Al3Au8Mg4Si (Pm-3m, No. 221)
functional: HSE06
computed E_g: 0.0 eV

CoNiZr2 (Amm2, No. 38)
functional: PBEsol+DMFT
highest long-lived on-site d-electron moment in the paramagnetic (PM) phase: 0.117 μB
largest instantaneous d-electron local moment: 1.433 μB
ratio of the quasiparticle effective mass to the band mass: 1.117

HfSe4Ta (C2/m, No. 12)
functional: rev-vdW-DF2
near-Fermi-level density of states (DOS, window half-width ≈ 0.2 eV): 0.359 states/eV per atom

PuSi (Pnma, No. 62)
functional: r²SCAN
volume: 22 Å3/atom
observed: volume 21.85 Å³/atom (diffraction)

CoPdPt (Imm2)
functional: PBEsol
theoretical density: 14.74 g/cm³
average nearest-neighbour interatomic distance: 2.625 Å
length of lattice vector a: 2.686 Å
b-axis length: 3.721 Å
c-axis length: 8.125 Å
average distance from the Pt site to its 12 nearest neighbors: 2.677 Å

Ta3ReS6Se2 (Imm2)
functional: r2SCAN+D3(BJ)
near-Fermi-level density of states (DOS, window half-width ≈ 0.4 eV): 0.337 states/eV per atom

CCuN (P6mm, No. 183), +2.4% biaxial strain in the (11-20) plane, other dimensions held
functional: HSE06
remark: doubtful
conduction-band effective mass: 0.49 m_e

AlSe, 2D sheet, +1% biaxial strain in its plane
functional: HSE06@PBE
computed E_g: 2.6 eV